Calculated properties

When W (Im-3m) is measured, the shear modulus is 161 GPa (polycrystal, 293 K). When W (bcc, Im-3m) is measured, the Young's modulus is 410 GPa. Calculations on W (Fm-3m) with GFN1-xTB (tight binding) (remark: doubtful: the cell is unstable against strain in DFT) yield a Voigt–Reuss–Hill shear modulus of 28.27 GPa, an aggregate Young's modulus Y (VRH) of 82.12 GPa, a single-crystal elastic constant C11 of 291.5 GPa, a single-crystal elastic constant C12 of 284.3 GPa and a single-crystal elastic constant C44 of 77.84 GPa.
Calculations on cubic Ac-Zn-Sn compound Ac2ZnSn (Fm-3m) (ε_biax = +1% in the (001) plane) with PBEsol yield a volume per atom of 31 Å3/atom.
Measurements on ZrSi (Pnma) find a density of 5.65 g/cm³ (FeB type, x-ray) and a = 6.968, b = 3.778, c = 5.291 Å (diffraction, on the paper's own axes). Calculations on alpha-ZrSi (Pnma) with PBEsol yield a mass density of 5.722 g/cm³, an avg. NN distance r_NN of 2.588 Å, a lattice parameter a of 6.948 Å, a unit-cell edge length b of 3.774 Å, a lattice parameter c of 5.281 Å and an average distance from the Zr site to its 7 nearest neighbors of 2.769 Å.
With PBE, we obtain for tetragonal sodium magnesium antimonide NaMgSb (P4/nmm) (ε_biax = -3.6% in the (001) plane) an ε_⊥ (normal to the (001) plane) of 2.075 %.